First-principles data

Formula	Symmetry	System	Functional	Result	experiment
Mn₆GaSn	P6̄m2	-1.6% uniaxial strain along [0001]	GGA-PBEsol	lattice constant a 5.252 Å; lattice constant c 4.101 Å; density 8.782 g/cm³; mean distance to the nearest neighbour 2.459 Å; shortest distance from Ga to its first shell of neighbours 2.580 Å; longest distance from Ga to its first shell of neighbours 2.631 Å	-
Sr₂BiNbO₆	P4/mmm	-	GGA-PBEsol	density of states within about 0.2 eV of the Fermi level 0.129 states/eV per atom	-
CdGa₂O₄ spinel	-	-0.5% biaxial strain in the (001) plane	GGA-PBEsol	energy relative to the unstrained cell 0.404 meV/atom; mean in-plane stress, positive in tension -0.857 GPa	-
WMo	R3	-	GGA-PBE	lattice constant a 7.155 Å; lattice constant c 8.760 Å; density 14.35 g/cm³; mean distance to the nearest neighbour 2.603 Å; shortest distance from W to its first shell of neighbours 2.528 Å; longest distance from W to its first shell of neighbours 3.106 Å	-
InCu₃O₂	R3̄m	+1.6% biaxial strain in the (0001) plane	GGA-PBEsol	lattice constant a 5.832 Å; lattice constant c 9.545 Å; density 5.979 g/cm³; mean distance to the nearest neighbour 1.938 Å; shortest distance from In to its first shell of neighbours 2.454 Å; longest distance from In to its first shell of neighbours 2.454 Å	-
TiSiO₄	I4₁md	-	GGA-PBEsol	theoretical band gap 1.49 eV	-
rock-salt HfN	Fm-3m	-	optB86b-vdW	volume 11.5 Å³/atom	volume = 11.53 Å³/atom (diffraction)
SnHf₃Se₂Te₆	P3m1	-	DFT-LDA	density of states within about 0.4 eV of the Fermi level 0.529 states/eV per atom	-
MgCuO₂	P6̄m2	-	PBE+U	density of states within about 0.2 eV of the Fermi level 0.350 states/eV per atom; mean Fermi velocity 3.373 10⁵ m/s	-
Ba₂SnTiO₆	Fm3̄m	-1% biaxial strain in the (001) plane	PET-OMat-S+D3(BJ) (machine-learned potential)	volume 13.5 Å³/atom	-
Hf3Nb2Al3	P63/mcm	-	GGA-PBEsol	lattice constant a 8.021 Å; lattice constant c 5.279 Å; density 9.058 g/cm³; mean distance to the nearest neighbour 2.756 Å	-
ordered Co₂Ge₀.₅Si₀.₅	P6̄m2	at 2.5 GPa	AM05	theoretical band gap 0.00 eV	-
AuGaTe2	P4/nmm	-1.5% biaxial strain in the (001) plane	MACE-MPA-0 (machine-learned potential)	energy relative to the unstrained cell 4.633 meV/atom; mean in-plane stress, positive in tension -2.034 GPa	-
Sn3Ge4Si5	P3m1	-1.5% biaxial strain in the (0001) plane	GGA-PBE	volume 24.7 Å³/atom	-
wurtzite GaN	P6₃mc	+1.5% biaxial strain in the (0001) plane	PET-OMat-S+D3(BJ) (machine-learned potential)	volume 11.8 Å³/atom	unstrained GaN (P63mc): volume = 11.52 Å³/atom (diffraction)
ordered CdHf₀.₅Zr₀.₅O₃	Fm3̄m	-	SevenNet-0 (machine-learned potential)	volume 14.0 Å³/atom	-